1. rhombohedral Ba2LaTaO6 (R-3, no. 148), +2.4% biaxial strain in the (10-10) plane, other dimensions held: DFT (r2SCAN) (remark: without LO-TO splitting) highest zone-center phonon frequency 745 cm⁻¹
2. cubic Mo6AgNi (Pm-3, no. 200): rev-vdW-DF2 volume 15 Å³ per atom
3. tetragonal TaVSi2SbP (P4mm, no. 99): HISS volume 15 Å³ per atom
4. tetragonal Be2SnGeP4 (I-4, no. 82): PET-OMAD-S (machine-learned potential) lowest optical phonon at the zone centre (negative if imaginary) 110.1 cm⁻¹
5. rhombohedral Cd3ZnSeTe3 (R3m, no. 160), -2.25% biaxial strain in the (10-10) plane, other dimensions held: hybrid DFT (HSE06) calculated band gap 1.3 eV
6. beta-MgAgSb: SCAN+rVV10 volume 22 Å³ per atom [expt.: MgAgSb (I-4c2): volume = 22.27 Å³/atom (diffraction)]
7. trigonal Nb2PtS4Se2 (P3m1, no. 156): HSE06+D3(BJ) formation energy -0.9 eV per atom
8. orthorhombic YCuSnS3 (Ama2, no. 40): BEEF-vdW hole mass (harmonic mean over directions) 0.882 m_e
9. trigonal InAl5AsSb5 (P3m1, no. 156), +3% biaxial strain in the (11-20) plane: HISS volume 30 Å³ per atom
10. rhombohedral Mg3Zn4O7 (R3m, no. 160), +1% biaxial strain in the (0001) plane: DFT (r2SCAN) energy relative to the unstrained cell 1.927 meV/atom, mean in-plane stress, positive in tension 2.593 GPa
11. trigonal YAlWS6 (P312, no. 149): PET-MAD-S 1.6 (machine-learned potential) elastic constant C44 25.33 GPa, Poisson's ratio (Hill average) 0.359, longitudinal speed of sound in a polycrystal 5.135 km/s, transverse speed of sound in a polycrystal 2.407 km/s, elastic Debye temperature 290.1 K
12. rhombohedral SiSbSe3 (R-3, no. 148): HSE06+D3(BJ) volume 25 Å³ per atom
13. Mo6RhAl (Pm-3): DFT-PBEsol resistivity at 300 K 79 μΩ cm
14. rhombohedral As2S2Se (R-3m, no. 166): rVV10 mean electron effective mass 0.15 electron masses
15. orthorhombic Ge2SeS (Pmc2_1, no. 26): rVV10 formation energy -0.3 eV per atom
16. rhombohedral Li4BaP2 (R-3m, no. 166): DFT-PBEsol formation energy -0.8 eV per atom